Calculated properties

Cs₂TlGe₃F₉ (No. 1); DFT-r2SCAN; volume 21.6 Å³/atom
Li2InAl (F-43m); DFT-r2SCAN; volume 17.7 Å³/atom
FeAlF₅ (No. 63); r²SCAN+U; volume 11.7 Å³/atom; vs experimental value: FeAlF5 (Immm): volume = 11.71 Å³/atom (diffraction)
Sc₄O₃N (No. 139), nonmagnetic calculation; DFT-r2SCAN; volume 11.1 Å³/atom
Y2IrO6 (P21/c); DFT-r2SCAN; volume 13.0 Å³/atom
In₃GaS₄ (No. 11); r²SCAN+rVV10; volume 23.0 Å³/atom
NbVB₂ (No. 38); DFT-r2SCAN; volume 10.3 Å³/atom
Ge₂W₂Mo₃N₄Te₆S₂ (No. 143); DFT-HSE06; volume 21.6 Å³/atom
Cs₂RbHf₃Ge₃SbO₁₆ (No. 9); r²SCANh; volume 20.9 Å³/atom
CaZrTa₂O₂N₄ (No. 1); DFT-r2SCAN; volume 12.3 Å³/atom
Cs₂RuOs(CN)₆ (No. 225); r²SCAN+rVV10; volume 17.4 Å³/atom
LaCu₂O₄ (No. 12); DFT-r2SCAN; volume 13.3 Å³/atom
Sm5Mg14Bi5 (P4/mmm); DFT-r2SCAN; volume 26.7 Å³/atom
SmPd₅Zn₂ (No. 139); DFT-r2SCAN; volume 15.9 Å³/atom
Sc₄OsCl₄ (No. 15); r²SCAN+rVV10; volume 21.6 Å³/atom
Pb₆ZrO₈ (No. 14); DFT-r2SCAN; volume 19.7 Å³/atom